Within HSE06, KGdTe2 (space group R-3m) (+1.6% uniaxial strain along [0001]) is found to have a largest local spin magnetic moment μ_spin of 7.069 Bohr magnetons, an E_strained − E_unstrained of 1.069 meV/atom and a uniaxial tensile stress (negative in compression) of 0.591 GPa. Within PBEsol, NaFeO3 (space group R-3c, no. 167) (using the NaRuO3 cell parameters) is found to have a largest local spin magnetic moment μ_spin of 2.204 Bohr magnetons. Within r2SCAN, SrCuO6I (space group P312, no. 149) (uniaxially strained by +1.5% along [1-100]) is found to have a largest local spin magnetic moment μ_spin of 1.013 Bohr magnetons. AgCuF6 (space group R-3) was studied in HSE06, where its largest local spin magnetic moment μ_spin equals 1.250 Bohr magnetons. Within r2SCAN+rVV10, Ba3NiO4 (space group R-3c, no. 167) (uniaxially strained by +1.2% along [11-20]) is found to have a largest local spin magnetic moment μ_spin of 1.375 Bohr magnetons. Within r2SCAN-L, FeTaO4 (space group F222, no. 22) is found to have a largest local spin magnetic moment μ_spin of 3.813 Bohr magnetons. When FeTaO4 (P42/mnm) is measured, the ordered moment is 2.96 μB (for Fe, 77 K). Within LDA, CuCrO2 (space group Cmcm, no. 63) (+3% strain along [100], no Poisson relaxation) is found to have a largest local spin magnetic moment μ_spin of 2.883 Bohr magnetons. Measurements on CuCrO2 (R-3m) find an ordered moment of 2.8 μB (for Cr, give or take 0.2, the largest moment of an elliptical helix, at 5 K, by neutron diffraction, on a single crystal). Within PBEsol, TiAg2 (space group Cmmm) (remark: doubtful) is found to have a largest local spin magnetic moment μ_spin of 1.147 Bohr magnetons. Within CAM-B3LYP, Cd3Mn2SeTe4 (space group I-4m2, no. 119) (using the Cd3Zn2SeTe4 cell parameters) is found to have a largest local spin magnetic moment μ_spin of 4.590 Bohr magnetons. TiV2MoO6 (space group R3, no. 146) (+2.4% (11-20) biaxial strain, out-of-plane dimension fixed) was studied in MS-B86bl, where its largest local spin magnetic moment μ_spin equals 2.089 Bohr magnetons. Within PBEsol, LaOsH6 (space group R-3m, no. 166) (remark: doubtful: the result may have an error that comes from the set-up or the analysis) is found to have a largest local spin magnetic moment μ_spin of 0.290 Bohr magnetons. RbCrS2 (space group R3m, no. 160) (biaxial ε∥ = -1%, (10-10) plane) was studied in PBEsol, where its largest local spin magnetic moment μ_spin equals 2.834 Bohr magnetons, its E_strained − E_unstrained equals 1.607 meV/atom and its average in-plane stress (tensile positive) equals -1.255 GPa. NiSnO3 (space group R-3, no. 148) (uniaxially strained by -2.25% along [11-20]) was studied in r2SCAN, where its largest local spin magnetic moment μ_spin equals 1.688 Bohr magnetons, its E_strained − E_unstrained equals 3.962 meV/atom and its uniaxial tensile stress (negative in compression) equals -4.997 GPa. MnSe (space group Cmc21, no. 36) was studied in PBEsol+U, where its largest local spin magnetic moment μ_spin equals 4.527 Bohr magnetons. Within mTASK, VTlF3 (space group Pm-3m, no. 221) is found to have a largest local spin magnetic moment μ_spin of 2.816 Bohr magnetons. Within HSEsol, BaCrF6 (space group R-3m, no. 166) (pressure: 12 GPa) (remark: doubtful: the run may have ended in a false, metastable or unconverged electronic or spin state) is found to have a largest local spin magnetic moment μ_spin of 2.041 Bohr magnetons. Within optB88-vdW+U, NiGa2S4 (space group C2/m, no. 12) (uniaxially strained by -1.5% along [010]) is found to have a largest local spin magnetic moment μ_spin of 1.581 Bohr magnetons. UCdNAs (space group R-3m, no. 166) was studied in HISS, where its largest local spin magnetic moment μ_spin equals 1.012 Bohr magnetons. Ba2LaRuO6 (space group P-1, no. 2) (pressure: 4 GPa) was studied in B3PW91 (remark: not the ground state), where its largest local spin magnetic moment μ_spin equals 2.135 Bohr magnetons. Measurements on Ba2LaRuO6 (P-1) at ambient pressure find an ordered moment of 1.96 μB (powder, for Ru, neutron diffraction). paramontroseite VO2 (space group Pnma, no. 62) (+5.4% [001]/[100] shear strain) was studied in HSE06, where its largest local spin magnetic moment μ_spin equals 0.889 Bohr magnetons, its E_strained − E_unstrained equals 4.613 meV/atom and its τ equals 2.554 GPa. thortveitite-type Co2As2O7 (pressure: 15 GPa) was studied in PBEsol, where its largest local spin magnetic moment μ_spin equals 2.488 Bohr magnetons. Within LDA, Cu2MnSiSe4 (space group I-42m, no. 121) (biaxial ε∥ = +0.8%, (001) plane) is found to have a largest local spin magnetic moment μ_spin of 4.088 Bohr magnetons. MoGaO3 (space group P21/m) was studied in HSE06 (remark: not the ground state), where its largest local spin magnetic moment μ_spin equals 1.986 Bohr magnetons. Within HISS, HfCrSi2C4 (space group P3m1, no. 156) is found to have a largest local spin magnetic moment μ_spin of 2.244 Bohr magnetons. Within r2SCAN, TiVRhGa (space group F-43m, no. 216) is found to have a largest local spin magnetic moment μ_spin of 2.423 Bohr magnetons. Within mTASK, AgFeS2 (space group I-4, no. 82) is found to have a largest local spin magnetic moment μ_spin of 3.815 Bohr magnetons. Within r2SCAN, Sc3VN4 (space group Cmmm, no. 65) (remark: doubtful: two programs disagree under PBEsol) is found to have a largest local spin magnetic moment μ_spin of 1.352 Bohr magnetons. CsNaMoCl6 (space group P312, no. 149) (biaxial ε∥ = +1.2%, (0001) plane) was studied in r2SCAN, where its largest local spin magnetic moment μ_spin equals 1.521 Bohr magnetons, its E_strained − E_unstrained equals 0.575 meV/atom and its average in-plane stress (tensile positive) equals 0.223 GPa. Within PBEsol+U+SOC, NiAl2S4 (space group C2/m, no. 12) (using the NiGa2S4 cell parameters) is found to have a largest local spin magnetic moment μ_spin of 1.532 Bohr magnetons and a max. abs. orbital moment on a single atom of 0.156 Bohr magnetons. Within mTASK, ZrMn2O6 (space group P-31m) (on the lattice of TiMn2O6) is found to have a largest local spin magnetic moment μ_spin of 3.029 Bohr magnetons. GdSiO (space group C2/m, no. 12) (uniaxially strained by +1% along [11-20]) was studied in r2SCANh, where its largest local spin magnetic moment μ_spin equals 6.938 Bohr magnetons, its E_strained − E_unstrained equals 0.943 meV/atom and its uniaxial tensile stress (negative in compression) equals 1.697 GPa. MgVO2 (space group C2/m, no. 12) (uniaxially strained by -1% along [100]) was studied in WC, where its largest local spin magnetic moment μ_spin equals 1.909 Bohr magnetons.